DFT results

trigonal Fe2Rh3Cu (P-3m1, no. 164)
functional: r²SCAN
occupation n_3d per Fe atom: 6.4
centre of gravity of the occupied Fe 3d states with respect to the Fermi energy: -3.54 eV
occupation n_4d per Rh atom: 8.4
centre of gravity of the occupied Rh 4d states with respect to the Fermi energy: -2.58 eV
occupation n_3d per Cu atom: 9.7
centre of gravity of the occupied Cu 3d states with respect to the Fermi energy: -2.37 eV

NaFeF3 (Pnma)
functional: r²SCAN+U
volume per atom: 12.1 A^3/atom
measured: NaFeF3 (Cmcm): volume 11.95 Å³/atom (300 K, diffraction)

monoclinic CaNi2O4 (C2/m, no. 12)
functional: r²SCAN+U
E_hull: 98 meV/atom
density: 4.68 g/cm3

trigonal NaTl3Zn2F8 (P-3m1, no. 164)
functional: r²SCAN
occupation n_6s per Tl atom: 1.9
occupied Tl 6s band centre relative to the VBM: -1.88 eV
occupation n_6p per Tl atom: 0.4
occupied Tl 6p band centre relative to the VBM: -2.75 eV
occupation n_3d per Zn atom: 9.9
occupied Zn 3d band centre relative to the VBM: -3.40 eV

orthorhombic Zr2Cr4Si5 (Ibam, no. 72)
functional: r²SCAN
distance between nearest silicon atoms: 2.34 Å
distance between the nearest chromium and silicon atoms: 2.40 Å
distance between the nearest zirconium and silicon atoms: 2.65 Å

rhombohedral Ga3Bi2 (R-3c, no. 167)
functional: r²SCAN+rVV10
CIE 1976 lightness: 86
a*: -1
colour coordinate b*: 1
C*ab: 2

triclinic C4H12Cu3N20 (P-1, no. 2)
functional: r²SCAN+rVV10
ΔEf: 0.22 eV/atom

hexagonal Mg4Zn3 (P63/m, no. 176)
functional: r²SCAN
interband contribution to ε2 at 3 eV: 6.2
interband contribution to ε2 at 5 eV: 1.0

cubic BaSr7Ti8O24 (Pm-3m, no. 221)
functional: r²SCAN
shear modulus μ: 120 GPa
Young's modulus: 298 GPa
lateral contraction ratio ν: 0.24
density: 5.24 g/cm3
bulk modulus B: 188 GPa
universal anisotropic index: 0.00

tetragonal Ti2Pd9Ge (P4/mmm, no. 123)
functional: r²SCAN
interband contribution to ε2 at 0.5 eV: 17
interband contribution to ε2 at 0.75 eV: 65
interband contribution to ε2 at 1 eV: 45
interband contribution to ε2 at 1.25 eV: 45
interband contribution to ε2 at 1.5 eV: 49
interband contribution to ε2 at 2 eV: 40

orthorhombic Ba3UN4 (Fmm2, no. 42)
functional: r²SCAN
ΔE(VB1–VB2): 0.68 eV

monoclinic Pd2Au3Sn2 (C2/m, no. 12)
functional: r²SCAN
CIE 1976 lightness: 83
a*: -3
colour coordinate b*: 9
C*ab: 10

TaSnSb (Fddd)
functional: r²SCAN
interband contribution to ε2 at 0.5 eV: 31
interband contribution to ε2 at 0.75 eV: 27
interband contribution to ε2 at 1 eV: 26
interband contribution to ε2 at 1.25 eV: 24
interband contribution to ε2 at 1.5 eV: 29
interband contribution to ε2 at 2 eV: 25

C16H13BrN2O4S (P-1)
functional: r²SCAN+rVV10
mean Bader atomic volume of carbon: 9.0 Å3
mean Bader atomic volume of hydrogen: 6.2 Å3
mean Bader atomic volume of oxygen: 16.0 Å3
mean Bader atomic volume of nitrogen: 14.1 Å3
mean Bader atomic volume of sulfur: 22.9 Å3
mean Bader atomic volume of bromine: 32.9 Å3

SrZnGe2 (Cmcm)
functional: r²SCAN
remark: metallic, and in good metals electrons carry most of the heat
Pugh's ductility index (B/G): 1.86
longitudinal sound velocity vL: 4.19 km s⁻¹
vt: 2.35 km s⁻¹
average speed of sound: 2.61 km s⁻¹
Debye temperature (ΘD): 277 K
minimum lattice thermal conductivity: 0.63 W/m·K

triclinic MgMn2(PO4)2F2 (P-1, no. 2)
functional: r²SCAN+U
Neel temperature: 30 K
mean-field ordering temperature: 70 K
TCW: -39 K